Simulation summary

Ir3Se5I (#8) by r²SCAN+D4 → net magnetization 0.00 μB per atom
Ni7Ga9 (#146) by GGA-PBE → net magnetization 0.00 μB per atom
K2Tl4(CO3)3 (#8) by r²SCAN → net magnetization 0.00 μB per atom
CsCdAlSe3 (#5) by r²SCAN → net magnetization 0.00 μB per atom
CdAs (P42/mnm) by r²SCAN+rVV10 → net magnetization 0.00 μB per atom
CuNb2Se4 (#156) by r²SCAN+rVV10 → net magnetization 0.00 μB per atom
ThNi2Al (#166) by r²SCAN → net magnetization 0.00 μB per atom
RbAlO2 (#19) by GGA-PBE → net magnetization 0.00 μB per atom
ZrVGe (#139) by GGA-PBE → net magnetization 0.00 μB per atom
FeNbI6 (#5) by r²SCAN+U+rVV10 → net magnetization 0.38 μB per atom
Ba2YAlO5 (#11) by r²SCAN → net magnetization 0.00 μB per atom
Ba2CrO4 (#64) by r²SCAN+U → net magnetization 0.00 μB per atom
Rb5BiCrO3 (#11) by r²SCAN → net magnetization 0.00 μB per atom
Fe(SO4)F2 (P4/n) by r²SCAN+U → net magnetization 0.00 μB per atom
NaYTc2O6 (#11) by r²SCAN → net magnetization 0.00 μB per atom
tetragonal YOF (P4/nmm) by r²SCAN → net magnetization 0.00 μB per atom
Eu2PBr2 (P-3m1) by r²SCAN+rVV10 (remark: the magnetic order is undecided) → net magnetization 2.60 μB per atom
MgNi11 (#123) by r²SCAN → net magnetization 0.61 μB per atom
ordered Ga0.25Al0.75N (#121) by r²SCAN → net magnetization 0.00 μB per atom
AgNO2 (#44) by r²SCAN+rVV10 → net magnetization 0.00 μB per atom
BaLaF4 (#123) by r²SCAN → net magnetization 0.15 μB per atom
FeOF (#8) by HSE → net magnetization 0.00 μB per atom
GdRh3C (#221) by r²SCAN → net magnetization 0.00 μB per atom; vs experiment: saturation moment per atom = 1.368 μB (cubic perovskite, ceramic, 2 K, isothermal magnetisation)
LiAl3Cr2O8 (Imm2) by r²SCAN+U → net magnetization 0.00 μB per atom